Q: What does r²SCAN+rVV10 give for CuAl2 [P21/m]?
A: The density of states within about 0.2 eV of the Fermi level is 0.272 states/eV per atom, the Drude plasma energy (mean over directions) is 7.670 eV and the resistivity times mean free path, ρλ (mean over directions) is 9.366 10⁻¹⁶ Ω m².

Measurements on VO2 (tetragonal, P42/mnm) at ambient pressure find a density of 4.65 g/cm³ (theoretical density).
Q: What does r²SCAN give for rutile vanadium(IV) oxide [P4<sub>2</sub>/mnm] (under an applied pressure of 4.5 GPa)?
A: The density is 4.805 g/cm³, the mean distance to the nearest neighbour is 1.903 Å and the mean distance from the V site to its 6 nearest neighbours is 1.905 Å.

Measurements on Ti2Ga (P63/mmc) find a formation enthalpy of -117 kJ/mol (powder, 298 K, direct synthesis calorimetry).
Q: What does LDA give for Ti<sub>2</sub>Ga [P6<sub>3</sub>/mmc]?
A: The energy of formation is -0.5 eV per atom.

Task: estimate the r²SCAN result for AgCaAsS<sub>4</sub> [I-4].
Answer: volume 25 Å³ per atom

Task: estimate the PET-OMAD-S (machine-learned potential) result for YAuTe2 [R-3m].
Answer: bulk modulus 37 GPa

Q: What does GGA-PBEsol give for LiSbS [P21/m] (remark: without LO-TO splitting)?
A: The top optical phonon is 399 cm⁻¹.

Task: estimate the GGA-PBEsol result for LaAu<sub>5</sub> [F-43m].
Answer: Drude plasma energy (mean over directions) 3.599 eV, resistivity times mean free path, ρλ (mean over directions) 19.35 10⁻¹⁶ Ω m², Poisson's ratio (Hill average) 0.397, longitudinal speed of sound in a polycrystal 3.321 km/s, transverse speed of sound in a polycrystal 1.375 km/s and elastic Debye temperature 171.4 K

Q: What does r²SCAN give for Pd<sub>3</sub>In [Pm-3m] (+1.5% (111) biaxial strain)?
A: The volume is 16 Å³ per atom.

Task: estimate the HSE result for BeZn<sub>3</sub>Te<sub>4</sub> [I-42m].
Answer: computed band gap 2.7 eV

Q: What does vdW-DF2 give for Ta<sub>4</sub>PdPt<sub>5</sub> [Amm2]?
A: The density of states within about 0.4 eV of the Fermi level is 0.738 states/eV per atom and the energy of mixing from Ta2Pd3 and Ta2Pt3 in the I4/mmm structure is -15.59 meV/atom.

Q: What does LDA give for BaAu [R-3m]?
A: The Drude plasma energy (in the basal plane) is 3.002 eV, the resistivity times mean free path, ρλ (mean over directions) is 35.11 10⁻¹⁶ Ω m², the resistivity times mean free path, ρλ (in the basal plane) is 36.01 10⁻¹⁶ Ω m² and the resistivity times mean free path, ρλ (along c) is 33.45 10⁻¹⁶ Ω m².

Q: What does SevenNet-l3i5+D3(BJ) (machine-learned potential) give for Ba<sub>2</sub>PbF<sub>6</sub> [Immm] (+1.6% (010) biaxial strain)?
A: The volume is 20 Å³ per atom.

Q: What does HSE give for BaCa<sub>4</sub>Cd [P4/mmm]?
A: The density of states within about 0.2 eV of the Fermi level is 0.934 states/eV per atom, the shear modulus (Hill average) is 9.67 GPa, the Young's modulus (Hill average) is 24.42 GPa, the elastic constant C11 is 29.89 GPa, the elastic constant C12 is 8.17 GPa and the elastic constant C13 is 13.99 GPa.

Task: estimate the HSE result for Al<sub>4</sub>N<sub>2</sub>PAs [R3m].
Answer: volume 15 Å³ per atom

Task: estimate the r²SCAN result for AgMgSn [I4mm].
Answer: Drude plasma energy (mean over directions) 8.276 eV, Drude plasma energy (in the basal plane) 8.585 eV, Drude plasma energy (along c) 7.621 eV, resistivity times mean free path, ρλ (mean over directions) 9.534 10⁻¹⁶ Ω m², resistivity times mean free path, ρλ (in the basal plane) 9.069 10⁻¹⁶ Ω m² and resistivity times mean free path, ρλ (along c) 10.62 10⁻¹⁶ Ω m²

Task: estimate the HSE result for alpha-NbPd<sub>3</sub>.
Answer: density of states within about 0.2 eV of the Fermi level 0.334 states/eV per atom and mean Fermi velocity 5.930 10⁵ m/s